1. AgBi3Te5 (space group P3m1): HSE computed energy gap 0.55 eV
2. trigonal calcium zinc nitride CaZn₂N₂ (space group P-3m1): r²SCAN formation energy per atom -0.55 eV per atom
3. monoclinic tin selenide Sn₅Se₇ (space group C2/m): r²SCAN+rVV10 G 18 GPa, Young's modulus 47 GPa
4. (11-20)-oriented hexagonal intermetallic TaRu₅ surface (space group P-62m): LDA γ_surf 3.08 J/m^2
5. (110)-oriented B20-type manganese monogermanide surface, slab: large: learned potential, on a structure that it relaxed and DFT didn't machine-learning force field (MLFF) adsorption energy ΔE_ads of N at a geometry relaxed only with the MLFF -0.20 eV, machine-learning force field (MLFF) adsorption energy ΔE_ads of O at a geometry relaxed only with the MLFF -0.22 eV, E_ads(N) − E_ads(O) from an MLIP (MLIP-relaxed structure, no DFT relaxation) 0.014 eV
6. SmAg3Te3 (space group R-3): r²SCAN+rVV10 (remark: 4f moments left out) net magnetic moment μ 0.00 Bohr magnetons per atom
7. orthorhombic intermetallic LaNi₄Pt (space group Cmmm): r²SCAN ρ 10.58 g/cm^3, energy above the lowest-energy combination of other phases -22 meV atom⁻¹, cohesive energy per atom 5.15 eV per atom, density of states at the Fermi energy 0.68 per eV per atom
8. CuPt2S4 (space group P2/m), neutral Cu vacancy: r²SCAN total magnetic moment difference (cell with one vacancy minus perfect cell) 0.00 μ_B
9. SrNiAl4 (space group Cmcm), (010) surface, no spin: r²SCAN γ_surf 1.00 J/m^2
10. monoclinic Bi₂Ti₄O₁₁ (bismuth tetratitanate) (space group C2/m): r²SCAN formation energy per atom -2.75 eV per atom
11. tetragonal Ca₂GeO₄ (dicalcium germanate) (space group I4₁/acd): r²SCAN formation energy per atom -2.71 eV per atom
12. monoclinic Tl₂Ti₄SbO₄(PO₄)₅ (space group C2): HSE net magnetic moment μ 0.00 Bohr magnetons per atom
13. tetragonal strontium cobalt germanide SrCo₂Ge₂ (space group I4/mmm): r²SCAN net magnetic moment μ 0.00 Bohr magnetons per atom
14. hexagonal aluminum zirconium nitride AlZr₃N₂ (space group P6₃/mmc): r²SCAN surface energy of the most stable facet and termination in the N-rich limit 1.65 J/m^2, N-rich-limit work function ϕ of the energetically favoured termination of the easiest-to-form face 3.34 eV
15. KSrBi2 (space group P4/mmm), (001) surface: r²SCAN γ_surf 0.29 J/m^2
16. orthorhombic intermetallic La₃Au₄Al₄ (space group Immm): r²SCAN net magnetic moment μ 0.00 Bohr magnetons per atom
17. orthorhombic intermetallic TaPd₅ (space group Cmmm): r²SCAN ρ 13.01 g/cm^3, energy above the lowest-energy combination of other phases -11 meV atom⁻¹, cohesive energy per atom 5.14 eV per atom, density of states at the Fermi energy 0.47 per eV per atom
18. AgCu2PTe4 (space group I-42m), (110) surface: r²SCAN+rVV10 γ_surf 0.45 J/m^2
19. hexagonal NpHBr₂ (space group P6₃/mmc): HSE computed minimum direct energy gap 3.27 eV
20. Hf7MoO16 (space group Fm-3m): r²SCAN0 computed energy gap 5.17 eV
21. thortveitite-type cadmium diarsenate: r²SCAN+rVV10 volume 13.6 Å3/atom [experiment: volume 13.55 Å³/atom (293 K, diffraction)]
22. tetragonal SrGeO₄H₂ (space group I-42d): r²SCAN net magnetic moment μ 0.00 Bohr magnetons per atom
23. Cd2AlSbSe2 (space group P3m1): r²SCAN+rVV10 G 20 GPa, Young's modulus 53 GPa
24. (0001)-oriented rhombohedral calcium palladium antimonide Ca₂Pd₆Sb surface (space group R-3m): r²SCAN vacuum work function 4.19 eV